Within MACE-MPA-0+D3(BJ) (machine-learned potential), CdHgO3Zn (space group No. 1) is found to have a bulk modulus of 104 GPa. Within LDA, ClPSe (space group No. 156) is found to have a bulk modulus of 38 GPa. As measured, S2Zr (P-3m1) has a bulk modulus of 32.7 GPa (powder, synchrotron XRD without pressure medium). S2Zr (space group No. 227) was studied in r²SCAN, where its bulk modulus equals 44 GPa. AlC4Hf2Zr (space group No. 47) was studied in PBEsol, where its bulk modulus equals 223 GPa. Within MACE-MPA-0 (machine-learned potential), TaMo2Cu6Al3 (space group Cmmm) is found to have a bulk modulus of 169 GPa. Ag2AsGe4Sb5 (space group No. 8) was studied in PBEsol, where its bulk modulus equals 54 GPa. Y2Zn4AlGa3 (space group C222) was studied in MACE-MPA-0 (machine-learned potential), where its bulk modulus equals 85 GPa. Within PBEsol, Be2GeP4Sn (space group No. 82) is found to have a bulk modulus of 83 GPa. IrMn3Sc2 (space group No. 166) was studied in r²SCAN (remark: doubtful: it relaxed to a cell whose proportions differ from the given one's by over 8%), where its bulk modulus equals 83 GPa. CdAs2 (space group Pna21) was studied in PBEsol, where its bulk modulus equals 50 GPa. Within PET-OMat-S (machine-learned potential), AgGaPd2 (space group No. 139) is found to have a bulk modulus of 134 GPa. BeS2Te2Zn3 (space group No. 5) was studied in PBEsol, where its bulk modulus equals 65 GPa. ScCu4Al (space group F-43m) was studied in HSE06, where its bulk modulus equals 118 GPa. Within PET-MAD-S 1.6 (machine-learned potential), CaHgBr2 (space group R-3m) is found to have a bulk modulus of 7 GPa. Within PBEsol, IrMo2Nb (space group No. 131) is found to have a bulk modulus of 281 GPa. Within PET-OMAD-S (machine-learned potential), GeMg4P8Sn3 (space group No. 1) is found to have a bulk modulus of 59 GPa. Al6InN8Sc (space group No. 156) was studied in PET-MAD-S 1.6 (machine-learned potential), where its bulk modulus equals 176 GPa. GePb3S3Se (space group No. 47) was studied in PET-OMAD-S (machine-learned potential), where its bulk modulus equals 56 GPa. CuTi3 (space group No. 223) was studied in LDA, where its bulk modulus equals 146 GPa. AlCdNiZr (space group No. 187) was studied in SevenNet-0 (machine-learned potential), where its bulk modulus equals 97 GPa. Within PET-OMat-S (machine-learned potential), S2TeY2 (space group No. 164) is found to have a bulk modulus of 59 GPa. Within PET-OMat-S (machine-learned potential), GaHf2Nb2 (space group No. 139) is found to have a bulk modulus of 125 GPa. C2SiVW2 (space group No. 38) was studied in PBEsol, where its bulk modulus equals 272 GPa. BaCu2Li (space group No. 160) was studied in HSE06, where its bulk modulus equals 28 GPa. Ra3SrTe4 (space group No. 65) was studied in PBEsol, where its bulk modulus equals 31 GPa. Within SevenNet-l3i5 (machine-learned potential), AgNa2RbS2 (space group No. 58) (remark: doubtful: it relaxed to a cell whose proportions differ from the given one's by over 8%) is found to have a bulk modulus of 16 GPa. Within PBEsol, MgSe4Zn3 (space group No. 6) is found to have a bulk modulus of 60 GPa. Within MACE-MPA-0 (machine-learned potential), CoPdCu2N (space group P4/mmm) is found to have a bulk modulus of 142 GPa. Within PET-OMAD-S (machine-learned potential), CdNaRbS4Sn (space group No. 82) is found to have a bulk modulus of 27 GPa. F6LiTlZr (space group No. 149) was studied in PBEsol, where its bulk modulus equals 27 GPa. Within PBEsol, TaRhPtMn (space group I-4m2) is found to have a bulk modulus of 236 GPa. Within HISS, C6Si5Ti (space group No. 156) is found to have a bulk modulus of 232 GPa.